DFT results

Formula, Space group, Case, experiment, Functional, Remark, Result
SrCaY4O8, "F-43m, cubic", "(001) biaxial strain, ε∥ = -2.4%, ε⊥ = 0", -, r2SCAN, doubtful, hole conductivity effective mass (directional harmonic mean) 1.524 m₀
HfCuGa2, "Cmcm, orthorhombic", -, -, HSE06, -, ΔHf -0.36 eV atom⁻¹
Zr2PdNiCu2In2, "P-4m2, tetragonal", -, -, r2SCAN, -, ΔHf -0.46 eV atom⁻¹
CdI2-type silicon(IV) sulfide, "P-3m1, trigonal", applied [0001]–[1-100] shear of +4.5%, -, r²SCAN+D3(BJ), -, E_strained − E_unstrained 1.013 meV atom⁻¹; stress in shear 0.358 GPa
Nb4S6TeSe, Pm, -, -, r²SCAN+D3(BJ), -, ρ 5.165 g/cm³; average distance from each atom to its closest neighbor 2.500 Å; lattice constant a 5.860 Å; b lattice parameter 3.375 Å; c-axis length 12.68 Å; cell angle beta (conventional cell) 98.88 deg
manganese disilicide (MnSi2), "P4/mmm, tetragonal", -, -, TM, -, ΔHf -0.19 eV atom⁻¹
TiAl3-type Pd3In, I4/mmm, -3% biaxial strain in the (001) plane, -, HSE06, -, calculated bandgap 0.00 eV
rocksalt indium(II) telluride, -, +1.2% uniaxial strain parallel to [111], unstrained InTe (Fm-3m): volume 29.22 Å³/atom (diffraction), r2SCAN, -, volume per atom 30.4 Å³ per atom
Co2Pt2Cu3, "I4mm, tetragonal", -, -, r²SCAN+rVV10, -, "near-Fermi-level density of states (DOS, window half-width ≈ 0.2 eV) 0.535 states/eV per atom; spin polarization ratio near the Fermi energy -42.72 %; maximum spin magnetic moment on a single atom 2.181 μ_B"
chromium monocarbide (CrC), "Cmcm, orthorhombic", -, -, PBEsol+DMFT, -, maximum long-time d-shell magnetic moment in the paramagnetic phase 0.157 μ_B; maximum instantaneous local moment of a d shell 1.828 μ_B; effective mass enhancement 1.191
MgLaIrGe2, "I-4m2, tetragonal", +3.6% uniaxial strain parallel to [001], -, PET-MAD-S 1.6 (machine-learned potential), -, E_strained − E_unstrained 4.753 meV atom⁻¹; uniaxial stress σ (positive in tension) 2.252 GPa
Rb2TlCl5, I4mm, -, -, TM, -, volume per atom 32.8 Å³ per atom